AlBN2 (space group Amm2); rVV10; lattice constant a: 6.569 Å; lattice constant b: 2.789 Å; lattice constant c: 15.01 Å; density: 2.383 g/cm³; mean distance to the nearest neighbour: 1.564 Å; shortest distance from N to its first shell of neighbours: 1.388 Å
Pb5CdO6, sheet; GGA-PBEsol; lattice constant a: 4.259 Å; lattice constant b: 11.48 Å; mean distance to the nearest neighbour: 2.248 Å; height between the outermost atoms: 2.491 Å; shortest distance from Pb to its first shell of neighbours: 2.270 Å; longest distance from Pb to its first shell of neighbours: 2.373 Å
VMoS3Se (space group P3m1, #156), -0.75% [1-100] uniaxial strain; PBE+D3(BJ); lattice constant a: 3.161 Å; lattice constant c: 12.06 Å; density: 5.100 g/cm³; mean distance to the nearest neighbour: 2.386 Å; shortest distance from Se to its first shell of neighbours: 2.476 Å; longest distance from Se to its first shell of neighbours: 2.481 Å
delta-GaSe (space group P63mc), +3% biaxial strain in the (0001) plane; PBE+D3(BJ); lattice constant a: 3.892 Å; lattice constant c: 31.23 Å; density: 4.821 g/cm³; mean distance to the nearest neighbour: 2.485 Å; shortest distance from Ga to its first shell of neighbours: 2.456 Å; longest distance from Ga to its first shell of neighbours: 2.515 Å [experiment: unstrained GaSe (phase not stated): density 5.03 g/cm³ (298 K); unstrained GaSe (δ, P63mc): a = 3.755, c = 31.99 Å (single crystal, X-ray diffraction)]
Pb4SeS3 (space group Pm-3m, #221); GGA-PBE; lattice constant a: 6.065 Å; density: 7.474 g/cm³; mean distance to the nearest neighbour: 3.032 Å; shortest distance from Se to its first shell of neighbours: 3.032 Å; longest distance from Se to its first shell of neighbours: 3.032 Å
PtTaS4 (space group P2/m, #10), P = 1 GPa; PBE+D3(BJ); lattice constant a: 5.387 Å; lattice constant b: 3.487 Å; lattice constant c: 5.955 Å; density: 7.488 g/cm³; mean distance to the nearest neighbour: 2.425 Å; shortest distance from Ta to its first shell of neighbours: 2.430 Å
Si2GeSn (space group P-4m2, #115); GGA-PBEsol; lattice constant a: 4.075 Å; lattice constant c: 5.782 Å; density: 4.281 g/cm³; mean distance to the nearest neighbour: 2.468 Å; shortest distance from Si to its first shell of neighbours: 2.437 Å; longest distance from Si to its first shell of neighbours: 2.562 Å
Al2Eu (space group Fd-3m, #227); GGA-PBEsol; lattice constant a: 7.948 Å; density: 5.448 g/cm³; mean distance to the nearest neighbour: 2.972 Å [experiment: a = 8.121 Å (Cu2Mg type), density 5.098 g/cm³ (X-ray density)]
beta-quartz SiO2; r²SCAN; lattice constant a: 5.062 Å; lattice constant c: 5.544 Å; density: 2.433 g/cm³; mean distance to the nearest neighbour: 1.609 Å; shortest distance from O to its first shell of neighbours: 1.609 Å; longest distance from O to its first shell of neighbours: 1.609 Å [experiment: a = 4.997, c = 5.455 Å (β-quartz), density 2.53 g/cm³ (β-quartz)]
cubic ZrN, P = 10 GPa; GGA-PBE; lattice constant a: 4.540 Å; density: 7.470 g/cm³; mean distance to the nearest neighbour: 2.270 Å; mean distance from the Zr site to its 6 nearest neighbours: 2.270 Å [experiment: ZrN (Fm-3m) at ambient pressure: a = 4.578 Å; ZrN (fcc, Fm-3m) at ambient pressure: density 7.09 g/cm³]
layered perovskite MnK2F4; GGA-PBEsol; lattice constant a: 4.158 Å; lattice constant c: 13.11 Å; density: 3.064 g/cm³; mean distance to the nearest neighbour: 2.221 Å; shortest distance from K to its first shell of neighbours: 2.568 Å; longest distance from K to its first shell of neighbours: 2.946 Å [experiment: a = 4.171, c = 13.259 Å (tetragonal), density 3 g/cm³ (K2NiF4 type, pycnometry)]
Cd8S7Se (space group P3m1, #156); LDA; lattice constant a: 4.099 Å; lattice constant c: 26.78 Å; density: 5.124 g/cm³; mean distance to the nearest neighbour: 2.503 Å; shortest distance from S to its first shell of neighbours: 2.489 Å; longest distance from S to its first shell of neighbours: 2.503 Å